Calculated properties

Crystal & Space group & System & Method & Remark & Highest zone-center phonon [cm⁻¹] & experiment \\
\hline
monoclinic tungstia & P2$_1$/c & +1.2% [001]/[010] shear strain & PET-OMat-S (machine-learned potential) & without LO-TO splitting & 1010 & - \\
tetragonal V$_4$FeNi & P4/mmm & - & DFT (r2SCAN) & doubtful; without LO-TO splitting & 312 & - \\
trigonal CsTiO$_6$Cl & P312 & ε$_{biax}$ = +2.4% in the (0001) plane & DFT (PBEsol) & without LO-TO splitting & 709 & - \\
scheelite-type ScVO4 & I41/a & -0.75% biaxial strain in the (001) plane & r2SCAN+D3(BJ) & without LO-TO splitting & 853 & unstrained ScVO4 (I41/a): highest zone-centre phonon = 826.1 cm⁻¹ (powder, Raman) \\
tetragonal LiLa$_2$AuO$_2$Se$_2$ & P$\bar{4}$m2 & - & DFT (PBEsol) & without LO-TO splitting & 433 & - \\
GaBNAs & P-6m2 & - & rev-vdW-DF2 & without LO-TO splitting & 904 & - \\
Nb11Os & Immm & at 12 GPa & DFT (PBEsol) & without LO-TO splitting & 263 & - \\
cubic MgPtAs & F$\bar{4}$3m & - & AM05 & without LO-TO splitting & 267 & - \\
tetragonal VCo$_3$Al$_2$ & P4/mmm & lattice fixed to that of VCo$_3$Ga$_2$ & DFT (PBEsol) & without LO-TO splitting & 361 & - \\
tetragonal Ni$_2$CuIn & P4/mmm & - & SevenNet-l3i5 (machine-learned potential) & without LO-TO splitting & 250 & - \\
rhombohedral Zr$_2$Pt$_2$GeC & R3m & - & DFT (PBEsol) & without LO-TO splitting & 271 & - \\
AuAlS2 & R-3m & - & DFT (PBEsol) & without LO-TO splitting & 472 & - \\
tetragonal Ag$_2$AlSn & P4/mmm & - & MACE-MPA-0 (machine-learned potential) & without LO-TO splitting & 161 & - \\
karrooite (MgTi2O5) & Cmcm & - & DFT (PBEsol) & without LO-TO splitting & 776 & highest zone-centre phonon = 784 cm⁻¹ (at room temperature, by Raman spectroscopy, on a powder) \\
trigonal CdBePH & P3m1 & - & DFT (r2SCAN) & without LO-TO splitting & 1358 & - \\
trigonal Sn$_2$Ge$_3$C & P3m1 & (10$\bar{1}$0)-plane biaxial strain: +2.4%, cell clamped out of plane & DFT (PBEsol) & without LO-TO splitting & 554 & - \\
rhombohedral Bi$_3$AsSe$_6$ & R3m & ε$_{biax}$ = +1% in the (0001) plane & rVV10 & without LO-TO splitting & 186 & - \\
trigonal diantimony triselenide & P$\bar{3}$m1 & - & rVV10 & without LO-TO splitting & 194 & Sb2Se3 (Pnma): highest zone-centre phonon = 213 cm⁻¹ (at 300 K, by Raman spectroscopy, on a single crystal) \\
alpha-nickel sulphide & P6$_3$/mmc & - & PET-OMAD-S (machine-learned potential) & without LO-TO splitting & 285 & NiS (R3m): highest zone-centre phonon = 370 cm⁻¹ (Raman) \\
orthorhombic ordered In$_{0.25}$Ga$_{0.75}$As$_{0.5}$Sb$_{0.5}$ & Amm2 & at a pressure of 8 GPa & DFT (PBEsol) & without LO-TO splitting & 272 & - \\
hexagonal ordered GaTe$_{0.5}$Se$_{0.5}$ & P$\bar{6}$m2 & uniaxial strain ∥ [11$\bar{2}$0]: -1.2% & rVV10 & without LO-TO splitting & 276 & - \\
KHBr2 & R-3m & -2.4% uniaxial strain along [1-100] & hybrid DFT (HSE06) & doubtful: the cell may not be fully relaxed; without LO-TO splitting & 713 & - \\
cubic TiMnRhSn & F$\bar{4}$3m & - & DFT-LDA & without LO-TO splitting & 245 & - \\
hexagonal Ba$_2$CuZnSn$_2$ & P$\bar{6}$m2 & - & PET-OMAD-S (machine-learned potential) & without LO-TO splitting & 189 & - \\
orthorhombic Ru$_2$Cu$_2$Co & Immm & - & PET-OMat-S (machine-learned potential) & without LO-TO splitting & 252 & - \\
cubic trigold nitride & Pm$\bar{3}$m & - & rev-vdW-DF2 & without LO-TO splitting & 441 & - \\
cubic aluminium orthovanadate & F$\bar{4}$3m & (001)-plane biaxial strain: +2%, cell clamped out of plane & CHGNet 0.3.0 (machine-learned potential) & without LO-TO splitting & 921 & - \\
rhombohedral PdPbBr$_6$ & R$\bar{3}$m & - & DFT (r2SCAN) & without LO-TO splitting & 237 & - \\
PbFCl-type SrFI & - & - & DFT (r2SCAN) & without LO-TO splitting & 297 & - \\
cubic Nb$_3$Zn & Pm$\bar{3}$m & - & DFT (r2SCAN) & without LO-TO splitting & 242 & - \\
orthorhombic WNbSiN & Pmm2 & - & PET-MAD-S 1.6 (machine-learned potential) & without LO-TO splitting & 557 & - \\
HfVSi2O7 & C2 & at 4.5 GPa & DFT (r2SCAN) & without LO-TO splitting & 1215 & - \\